Simulation summary

crystal	symmetry	case	measured	theory	remark	result
LiZrNbAg	Pmm2	+1% biaxial strain in the (100) plane	-	GGA-PBE	-	theoretical band gap 0.00 eV
ZrTi$_{3}$O$_{8}$	Cm	-1% (100) biaxial strain	-	GGA-PBE	-	a-axis length 12.67 Å; cell parameter along the b axis 3.789 Å; c-axis lattice parameter 6.666 Å; density 3.930 g/cm³; mean distance to the closest neighbouring atom 1.886 Å; smallest first-neighbour distance of oxygen 1.751 Å
hexagonal WC	P-6m2	+0.5% biaxial strain in the (0001) plane	unstrained WC (P-6m2): volume = 10.32 Å³/atom (diffraction)	GGA-PBE	-	volume 10.6 A^3/atom
CoNi3Si8	Pm-3m	+1.6% biaxial strain in the (110) plane	-	GGA-PBEsol	-	density 4.868 g/cm³; mean distance to the closest neighbouring atom 2.319 Å; smallest first-neighbour distance of cobalt 2.306 Å; d$_{max}$ from Co to its first coordination shell 2.328 Å; lattice strain perpendicular to the (110) planes -1.117 %
Mo2Re2S5Se3	Pm	-	-	LDA	doubtful: it includes the strain energy of another functional's geometry	formation energy -0.67 eV/atom
Cu2CdSnTe4	I-42m	-	a = 6.198, c = 12.256 Å (powder), density = 6.127 g/cm³ (stannite, 300 K, X-ray)	GGA-PBE	-	a-axis length 6.322 Å; c-axis lattice parameter 12.49 Å; density 5.780 g/cm³; mean distance to the closest neighbouring atom 2.670 Å
CoFe	P-6m2	-	CoFe (Pm-3m): volume = 11.66 Å³/atom (diffraction)	MEAM (force field)	-	volume 11.4 A^3/atom
GaAlO3	R32	+3% shear strain between [11-20] and [1-100]	-	PET-OMat-S (machine-learned potential)	-	strain energy per atom 3.243 meV atom⁻¹; tangential stress 3.655 GPa